How well do first-principles methods describe La4Mg5Ge6 (Cmc21)?

Volume
- calculated, r2SCAN meta-GGA: 24.68 Å³/atom
- expt.: 24.43 Å³/atom (296 K, diffraction)